Calculated properties

According to SevenNet-l3i5 (machine-learned potential), LiMgTlF4 (space group I4mm) has a second-order elastic constant C11 of 80.19 GPa, a second-order elastic constant C12 of 20.38 GPa, a second-order elastic constant C13 of 19.44 GPa, a second-order elastic constant C33 of 55.25 GPa and a second-order elastic constant C44 of -8.96 GPa. At the PET-OMAD-S (machine-learned potential) level, LaYZn2In2 (space group P-3m1, No. 164) shows a lowest zone-center optical phonon frequency (negative if imaginary) of -30.02 cm⁻¹. According to r2SCAN meta-GGA, In2N (space group P63mc, No. 186) (on the lattice of Sc2N) has a lowest zone-center optical phonon frequency (negative if imaginary) of 33.36 cm⁻¹. According to r2SCAN meta-GGA, Zr2Co2FeNi (space group C2/m, No. 12) (on the lattice of Zr2Co2NiPd) (remark: without LO-TO splitting) has a top zone-centre optical mode of 310 cm⁻¹. At the r2SCAN meta-GGA level, RbAgSb2S4 (space group C2) (on the lattice of RbKSb2S4) (remark: doubtful: a control may not isolate what it is meant to, or may not be quite as described) shows an average nearest-neighbor distance ⟨dNN⟩ of 2.573 Å and an average of the 6 shortest interatomic distances from the Ag site of 3.267 Å. According to r2SCAN meta-GGA, HfNbSnC (space group P-3m1, No. 164) has a bulk resistivity at room temperature of 19.9 μΩ cm. At the rVV10 level, ZrV2S4Se2 (space group P-3m1, No. 164) (-2.25% biaxial strain in the (0001) plane, other dimensions held) shows a lowest zone-center optical phonon frequency (negative if imaginary) of 30.44 cm⁻¹. At the OFR2 level, IrO2 (space group P42/mnm, No. 136) (+2% uniaxial strain along [100]) shows an average DOS within approximately ±0.2 eV of the Fermi level of 0.503 states/eV per atom, a strain energy of 1.145 meV per atom and a tension-positive uniaxial stress of 1.798 GPa. At the SOGGA11 level, SrBeSbH (space group P3m1) (-3% uniaxial strain along [0001]) (remark: without LO-TO splitting) shows a top zone-centre optical mode of 1463 cm⁻¹. At the HLE17 level, MgHg2Zn2Te5 (space group R3m) shows an electron band mass of 0.09 m_0. At the PBEsol+DMFT level, CoSn4 (space group Ccce) shows a long-time d-shell moment in the paramagnet (maximum over sites) of 0.098 μB, a largest instantaneous d-shell moment m_inst of 1.353 μB and a quasi-particle mass in units of the bare band mass of 1.141. According to r2SCAN meta-GGA, TaMo4 (space group I4/m, No. 87) (+3.6% biaxial strain in the (001) plane) has an average DOS within approximately ±0.2 eV of the Fermi level of 0.496 states/eV per atom, a strain energy of 61.99 meV per atom and a direction-averaged in-plane stress σip (positive for tension) of 16.22 GPa. According to r2SCAN meta-GGA, AuBiS2 (space group R-3m, No. 166) (+1.5% biaxial strain in the (0001) plane) has a lowest zone-center optical phonon frequency (negative if imaginary) of 38.58 cm⁻¹, a mean high-frequency relative permittivity of 8.625 and a mean long-wavelength refractive index of 2.937. According to PBEsol+D3(BJ), GaAl2PAs2 (space group P3m1, No. 156) (at 1 GPa) has a calculated electronic band gap of 1.16 eV. At the vdW-DF2 level, Hf3N4 (space group C2/m, No. 12) (-1.5% biaxial strain in the (001) plane) shows an average volume per atom of 13.6 Å³/atom. Measurements on unstrained Hf3N4 (I-43d) find a volume of 10.75 Å³/atom (diffraction). According to v2-sregTM, ordered Ge0.5Si2.5N4 (space group F-43m, No. 216) (at 2 GPa) has a calculated Eg^dir of 3.779 eV. At the DFT (PBEsol) level, NbCo4Al (space group F-43m, No. 216) (-1.5% uniaxial strain along [001]) (remark: without LO-TO splitting) shows a top zone-centre optical mode of 412 cm⁻¹. At the HSE12s level, Sc2HfIn (space group P4/mmm, No. 123) shows an average DOS within approximately ±0.4 eV of the Fermi level of 0.781 states/eV per atom and a highest Gamma-point phonon wavenumber of the calculated cell of 245.3 cm⁻¹. According to DFT (PBEsol), 2H delafossite YCuO2 has an average volume per atom of 15.0 Å³/atom. According to RPA@r2SCAN, TiNb2AlC3 (space group R3m, No. 160) has a formation enthalpy of -0.39 eV atom⁻¹. According to optB88-vdW, BaTiAs2S8 (space group P-3, No. 147) has a harmonic mean of the directional hole effective masses of 1.070 m_0. At the MS-PBEl level, CaAgI5Br (space group P1, No. 1) (on the lattice of SrAgI5Br) (remark: doubtful: the average over energy may be far from the value at the Fermi level itself, and can even change the other way) shows an average DOS within approximately ±0.2 eV of the Fermi level of 0.594 states/eV per atom. At the DFT (PBEsol) level, WIr3 (space group Pm-3m, No. 221) shows an average DOS within approximately ±0.2 eV of the Fermi level of 0.691 states/eV per atom, an average Fermi velocity of 4.639 10⁵ m/s, a Hill-averaged shear modulus GH of 232.8 GPa, a Hill-averaged Young's modulus of 581.2 GPa, a second-order elastic constant C11 of 632.7 GPa and a second-order elastic constant C12 of 261.1 GPa. According to PET-OMat-S+D3(BJ) (machine-learned potential), Sr2SCl2 (space group P-3m1, No. 164) has a Hill-averaged shear modulus GH of 13.17 GPa, a Hill-averaged Young's modulus of 33.69 GPa, a second-order elastic constant C11 of 60.82 GPa, a second-order elastic constant C12 of 24.86 GPa, a second-order elastic constant C13 of 23.70 GPa and a second-order elastic constant C33 of 19.98 GPa. At the HSE06+D3 level, NO2 (space group Im-3, No. 204) (at 3 GPa) shows an average volume per atom of 11.2 Å³/atom. In experiments on NO2 (Im-3) at ambient pressure, the volume is 12.94 Å³/atom (100 K, diffraction). According to r2SCAN meta-GGA, RbIF6 (space group R-3, No. 148) has a formation enthalpy of -2.06 eV atom⁻¹. According to r2SCAN meta-GGA, PbO2 (space group I4/m, No. 87) (-4.5% uniaxial strain along [110], other dimensions held) (remark: without LO-TO splitting) has a top zone-centre optical mode of 666 cm⁻¹. In the lab, unstrained PbO2 (P42/mnm) shows a highest zone-centre phonon of 653 cm⁻¹ (Raman). At the HSEsol level, ordered Cs0.5Li0.5ZnP (space group P-3m1, No. 164) shows a calculated Eg^dir of 1.826 eV. According to DFT (PBEsol), BaFe2Sb2 (space group I4/mmm) (remark: not the ground state) has a magnetization M of 0.86 μB/atom. At the DFT-LDA level, VRe (space group Pm-3m, No. 221) shows an average volume per atom of 13.4 Å³/atom. According to HSE06 hybrid DFT, Y3PtNi2 (space group P4/mmm, No. 123) has a calculated electronic band gap of 0.00 eV. According to HSE06 hybrid DFT, Au2HgGeTe4 (space group I-42m, No. 121) has an average volume per atom of 31.6 Å³/atom.